First-principles data

compound  symmetry  system  theory  result  measured
ZrW2N4  P-31m  -  r²SCAN  volume 11 Å³ per atom  -
SiNF  P63mc  -  r2SCAN+rVV10  net moment 0.0 μB per atom  -
MnBe2B2  C2/m  -  r²SCAN  largest atomic moment 2.08 μB; magnetisation 0.00 T; size of the spin polarisation at Fermi level 0.00 %; lead of parallel spins over the best other order -38 meV per magnetic atom  -
PtTl  P6/mmm  -  r²SCAN  volume 22 Å³ per atom  -
ZnAlON  Pmm2  temperature: 300, grain: 20  Boltzmann equation in PET-MAD, on a structure that the potential relaxed and DFT didn't  mean lattice thermal conductivity in grains of 20 nm at 300 K by the Boltzmann equation in a learned potential 11.74 W/(m K)  -
Hf3Pt3Sb4  I-43d  -  HSE  theoretical band gap 1.2 eV  -
Na2MgSiS4  C2/c  -  r2SCAN+rVV10  density 2.18 g/cm³; energy above competing phases 48 meV/atom; cohesive energy 3.92 eV/atom  -
PtVB5P6O26  Pnc2  -  HSE  theoretical least direct gap 1.89 eV  -
Cu2AuVSe4  P-3m1  -  r²SCAN  energy of formation -0.4 eV per atom  -
PdSnS  P213  temperature: 600, bands: hse06, carriers: holes, doping: 19  phonons at Γ and the response to a field (r2SCAN+rVV10)  static permittivity, as AMSET was given it 37.7; polar phonon's effective energy 26 meV  -
ScCu2Al  Fm-3m  -  GGA-PBEsol  bulk modulus 120 GPa  -
CoNiBe2  P4/mmm  -  r2SCAN+rVV10  density 6.63 g/cm³; energy above competing phases 1 meV/atom; cohesive energy 4.76 eV/atom; states at Fermi level 0.39 per eV per atom  -
Mg6NbO8  Cmmm  -  evGW0  theoretical band gap 2.9 eV  -
CaPtSn2O6  Cmmm  -  r2SCAN, at 300 K with vibrations  volume at 300 K with vibrations by r2SCAN 12.82 Å³ per atom  -
ordered Hg0.5Cd0.5Sb  P212121  -  r2SCAN+rVV10  shear modulus 19 GPa; Young's modulus 51 GPa  -
NbMo  Pm-3m  -  r²SCAN  density 9.40 g/cm³; energy above competing phases -2 meV/atom; cohesive energy 6.16 eV/atom; states at Fermi level 0.55 per eV per atom  -
Zr3ON3  I-43m  spin-orbit: if heavy  anisotropic Eliashberg theory in r2SCAN  superconducting temperature by anisotropic Eliashberg theory in r2SCAN, with any correction for spin-orbit coupling 8.5 K  -
BaWO4-II  -  temperature: 300  r²SCAN  lattice thermal conductivity along c at 300 K by the Boltzmann equation in r2SCAN 1.21 W/(m K)  BaWO4 (I41/a): thermal conductivity = 2.26 W/(m K) (along c, at 323 K, by the laser flash method, on a single crystal)
YAcO3  Pnma  -  PBE0  net moment 0.0 μB per atom  -
Al32O47  P2  -  r²SCAN  density 3.95 g/cm³; energy above competing phases 25 meV/atom; cohesive energy 6.40 eV/atom  -
Cu2SiTe3  Pnma  temperature: 900, bands: hse06, carriers: holes, doping: 19  AMSET without the carriers' screening of phonons (r2SCAN's bands fitted to HSE06's, with spin-orbit coupling)  mobility of holes at 900 K by AMSET 54 cm²/(V s); mobility of holes at 900 K by AMSET along the second-best axis 51 cm²/(V s); share of polar phonons in the pure crystal's scattering of holes at 900 K 84 %; rate at which polar phonons scatter holes in the pure crystal at 900 K 39.5 per ps; mobility with 10¹⁹ holes per cm³ at 900 K by AMSET 38 cm²/(V s); conductivity with 10¹⁹ holes per cm³ at 900 K by AMSET 62 S/cm  -
Sr2MgMoO6  I4/m  -  r2SCAN+U  net moment 0.0 μB per atom  -
Be3AlPSe3  Pmc21  -  MPB, on r2SCAN with the gap of HSE06  least pitch of two waveguides at 450 nm 486 nm  -
CaNd3Te4  Pm-3m  -  r²SCAN  shear modulus 28 GPa; Young's modulus 72 GPa  -